Computed values

Within DFT (r2SCAN), simple cubic elemental bismuth (Pm3̄m, cubic) is found to have a cell volume per atom of 34.5 Å3/atom. When Bi (R-3m) is measured, the volume is 35.38 Å³/atom (diffraction).
Within WC, ordered Sc₀.₅Al₀.₅N (P4/mmm, tetragonal) (+2% (001) biaxial strain) is found to have a cell volume per atom of 10.2 Å3/atom.